DFT results

hexagonal close-packed Al by EAM (force field) → shear modulus (VRH average) 22.43 GPa, aggregate Young's modulus Y (VRH) 60.96 GPa, elastic constant C11 117.0 GPa, elastic constant C12 61.02 GPa, elastic constant C13 44.09 GPa, elastic constant C33 118.2 GPa; vs lab value: Al (Fm-3m): shear modulus = 25.5 GPa (polycrystal, 293 K); Al (fcc, Fm-3m): Young's modulus = 70 GPa
K2AgNiF6 (No. 225) by SevenNet-0 (machine-learned potential) → shear modulus (VRH average) 14.01 GPa, aggregate Young's modulus Y (VRH) 39.14 GPa, elastic constant C11 80.77 GPa, elastic constant C12 54.32 GPa, elastic constant C44 14.56 GPa
C (No. 227) by rVV10 → shear modulus (VRH average) 511.2 GPa, aggregate Young's modulus Y (VRH) 1093 GPa, elastic constant C11 1040 GPa, elastic constant C12 113.8 GPa, elastic constant C44 546.1 GPa; vs lab value: shear modulus = 535.7 GPa (295 K, Voigt-Reuss-Hill average of measured elastic constants), Young's modulus = 1100 GPa (diamond, bulk), C11 = 1079 GPa (single crystal, 300 K), C12 = 125 GPa (diamond, single crystal, 298 K, adiabatic), C44 = 576 GPa (diamond, single crystal, 298 K, adiabatic)
CoCu (No. 187) by MACE-MPA-0 (machine-learned potential) → shear modulus (VRH average) 59.22 GPa, aggregate Young's modulus Y (VRH) 158.4 GPa, elastic constant C11 278.5 GPa, elastic constant C12 175.1 GPa, elastic constant C13 74.32 GPa, elastic constant C33 273.1 GPa
GaAlAs2 (No. 156) by DFT-LDA → shear modulus (VRH average) 43.14 GPa, aggregate Young's modulus Y (VRH) 108.3 GPa, elastic constant C11 137.6 GPa, elastic constant C12 48.72 GPa, elastic constant C13 33.41 GPa
YMnS3 (No. 221) by PET-OMat-S (machine-learned potential) → shear modulus (VRH average) 25.88 GPa, aggregate Young's modulus Y (VRH) 67.79 GPa, elastic constant C11 112.9 GPa, elastic constant C12 32.66 GPa, elastic constant C44 19.16 GPa
AuCu3Sn4 (No. 10) by SevenNet-0 (machine-learned potential) → shear modulus (VRH average) 16.43 GPa, aggregate Young's modulus Y (VRH) 46.17 GPa
EuZrO2S (No. 123) by MACE-MPA-0 (machine-learned potential) → shear modulus (VRH average) 46.29 GPa, aggregate Young's modulus Y (VRH) 117.2 GPa, elastic constant C11 258.5 GPa, elastic constant C12 83.39 GPa, elastic constant C13 30.16 GPa, elastic constant C33 81.90 GPa
AuGaO2 (No. 194) by PET-OMAD-S (machine-learned potential) → shear modulus (VRH average) 61.16 GPa, aggregate Young's modulus Y (VRH) 163.5 GPa, elastic constant C11 244.5 GPa, elastic constant C12 96.56 GPa, elastic constant C13 108.6 GPa, elastic constant C33 436.6 GPa
HfSiC2 (No. 160) by PET-OMat-S (machine-learned potential) (remark: doubtful: the cell is unstable against strain in DFT) → shear modulus (VRH average) 53.65 GPa, aggregate Young's modulus Y (VRH) 144.8 GPa, elastic constant C11 274.3 GPa, elastic constant C12 86.75 GPa, elastic constant C13 94.87 GPa, elastic constant C33 344.7 GPa
Zn3SeTe2 (No. 44) by Stillinger-Weber (force field) → shear modulus (VRH average) 28.24 GPa, aggregate Young's modulus Y (VRH) 74.55 GPa, νH 0.320, speed of sound (longitudinal, polycrystalline) 4.385 km s⁻¹, S-wave velocity of the polycrystalline material 2.256 km s⁻¹, Debye temperature (elastic) 252.4 K
cubic GaN, pressurized to 4 GPa by GGA-PBEsol → shear modulus (VRH average) 107.4 GPa, aggregate Young's modulus Y (VRH) 274.5 GPa, elastic constant C11 286.9 GPa, elastic constant C12 164.9 GPa, elastic constant C44 156.9 GPa; vs lab value: GaN (F-43m): Young's modulus = 293 GPa (film, Berkovich nanoindentation), C12 = 149 GPa (film, 515 nm, 295 K, surface Brillouin scattering), C44 = 157.7 GPa (film, 515 nm, 295 K, surface Brillouin scattering); GaN (F-43m) at ambient pressure: C11 = 285 GPa (4.7 K, picosecond acoustics); GaN (P63mc) at ambient pressure: shear modulus = 118 GPa
CaVS3 (P4mm) by SevenNet-0 (machine-learned potential) (remark: doubtful: it relaxed to a cell whose proportions differ from the given one's by over 8%) → shear modulus (VRH average) 11.79 GPa, aggregate Young's modulus Y (VRH) 32.37 GPa, elastic constant C11 66.19 GPa, elastic constant C12 30.64 GPa, elastic constant C13 28.13 GPa, elastic constant C33 74.78 GPa
Fe13Sn3 (Pm-3m) by SevenNet-0 (machine-learned potential) → shear modulus (VRH average) 18.73 GPa, aggregate Young's modulus Y (VRH) 53.25 GPa, elastic constant C11 118.8 GPa, elastic constant C12 111.2 GPa, elastic constant C44 45.84 GPa, νH 0.422
InS (No. 58) by GGA-PBE → shear modulus (VRH average) 14.78 GPa, aggregate Young's modulus Y (VRH) 34.65 GPa, νH 0.172, speed of sound (longitudinal, polycrystalline) 2.827 km s⁻¹, S-wave velocity of the polycrystalline material 1.779 km s⁻¹
w-BN (P63mc) by rev-vdW-DF2 → shear modulus (VRH average) 385.8 GPa, aggregate Young's modulus Y (VRH) 863.7 GPa, total energy with respect to the Fmm2 structure 11.63 meV/atom; vs lab value: BN (cubic (c-BN), F-43m): shear modulus = 405 GPa; BN (hexagonal, P63/mmc): Young's modulus = 84 GPa (ceramic)
As2SeTe2 (No. 166) by PET-OMAD-S+D3(BJ) (machine-learned potential) → shear modulus (VRH average) 24.91 GPa, aggregate Young's modulus Y (VRH) 64.83 GPa, total energy with respect to the C2/m structure -84.83 meV/atom, νH 0.301
TaNbC2 (No. 187) by PET-OMat-S (machine-learned potential) → shear modulus (VRH average) 56.30 GPa, aggregate Young's modulus Y (VRH) 156.1 GPa
Y3TiN4 (No. 221) by SevenNet-l3i5 (machine-learned potential) → shear modulus (VRH average) 109.1 GPa, aggregate Young's modulus Y (VRH) 274.7 GPa, elastic constant C11 342.2 GPa, elastic constant C12 113.9 GPa, elastic constant C44 105.8 GPa
BiSb3Se6 (No. 160) by PET-OMat-S+D3(BJ) (machine-learned potential) → shear modulus (VRH average) 19.79 GPa, aggregate Young's modulus Y (VRH) 51.14 GPa, elastic constant C11 79.57 GPa, elastic constant C12 26.79 GPa, elastic constant C13 28.10 GPa, elastic constant C33 51.37 GPa
ScGaO3 (No. 221) by MACE-MPA-0+D3(BJ) (machine-learned potential) → shear modulus (VRH average) 72.04 GPa, aggregate Young's modulus Y (VRH) 192.9 GPa, elastic constant C11 334.4 GPa, elastic constant C12 132.4 GPa, elastic constant C44 57.30 GPa, νH 0.339
tetragonal TaRu by PET-OMat-S (machine-learned potential) → shear modulus (VRH average) 65.88 GPa, aggregate Young's modulus Y (VRH) 181.4 GPa, elastic constant C11 360.7 GPa, elastic constant C12 195.3 GPa, elastic constant C13 192.0 GPa, elastic constant C33 336.2 GPa; vs lab value: Young's modulus = 250 GPa (L1_0)
Pt3NiSi4 (P21/m) by PET-OMat-S (machine-learned potential) → shear modulus (VRH average) 62.59 GPa, aggregate Young's modulus Y (VRH) 167.3 GPa
Pb2SnSe2Te (No. 71) by MACE-MPA-0 (machine-learned potential) → shear modulus (VRH average) 19.02 GPa, aggregate Young's modulus Y (VRH) 49.41 GPa, νH 0.299, speed of sound (longitudinal, polycrystalline) 3.017 km s⁻¹, S-wave velocity of the polycrystalline material 1.615 km s⁻¹, Debye temperature (elastic) 170.8 K
wurtzite CdSe (P63mc) by r2SCAN+D3(BJ) → shear modulus (VRH average) 14.44 GPa, aggregate Young's modulus Y (VRH) 39.76 GPa, elastic constant C11 73.87 GPa, elastic constant C12 46.91 GPa, elastic constant C13 39.69 GPa; vs lab value: shear modulus = 15 GPa (polycrystal, 298 K), Young's modulus = 50 GPa, C11 = 70.46 GPa (hexagonal, single crystal, 298 K), C12 = 45.16 GPa (hexagonal, single crystal, 298 K), C13 = 39.3 GPa (single crystal, 298 K)
wurtzite InP (No. 186) by GGA-PBEsol → shear modulus (VRH average) 31.81 GPa, aggregate Young's modulus Y (VRH) 82.38 GPa, elastic constant C11 113.0 GPa, elastic constant C12 49.28 GPa, elastic constant C13 36.91 GPa; vs lab value: InP (F-43m): shear modulus = 33 GPa; InP (zincblende, F-43m): Young's modulus = 92 GPa (single crystal, 300 K, any direction within (111) plane, derived from measured elastic constants, ultrasound velocity)
SnSi2Ge3 (P3m1) by GFN1-xTB (tight binding) → shear modulus (VRH average) 30.46 GPa, aggregate Young's modulus Y (VRH) 79.70 GPa, elastic constant C11 112.6 GPa, elastic constant C12 48.23 GPa, elastic constant C13 43.55 GPa, elastic constant C33 127.9 GPa
BaSrZr2O6 (No. 123) by GGA-PBEsol → shear modulus (VRH average) 95.07 GPa, aggregate Young's modulus Y (VRH) 239.0 GPa, elastic constant C11 333.3 GPa, elastic constant C12 80.10 GPa, elastic constant C13 78.43 GPa
Cr3CoAs4 (No. 10) by PET-OMat-S (machine-learned potential) → shear modulus (VRH average) 46.34 GPa, aggregate Young's modulus Y (VRH) 119.5 GPa
Ag3Ni3Sn2 (No. 187) by MACE-MPA-0 (machine-learned potential) → shear modulus (VRH average) 31.11 GPa, aggregate Young's modulus Y (VRH) 84.56 GPa, elastic constant C11 132.3 GPa, elastic constant C12 77.32 GPa, elastic constant C13 80.58 GPa, elastic constant C33 162.7 GPa
SrCaMn2O6 (Fm-3m) by GGA-PBEsol (remark: not the ground state) → shear modulus (VRH average) 110.3 GPa, aggregate Young's modulus Y (VRH) 277.5 GPa, elastic constant C11 334.8 GPa, elastic constant C12 118.8 GPa, elastic constant C44 111.9 GPa, max. atomic spin moment ms 2.573 μB
Zn2SeTe (No. 156) by Stillinger-Weber (force field) → shear modulus (VRH average) 32.67 GPa, aggregate Young's modulus Y (VRH) 85.99 GPa, elastic constant C11 131.9 GPa, elastic constant C12 63.08 GPa, elastic constant C13 49.08 GPa, elastic constant C33 118.6 GPa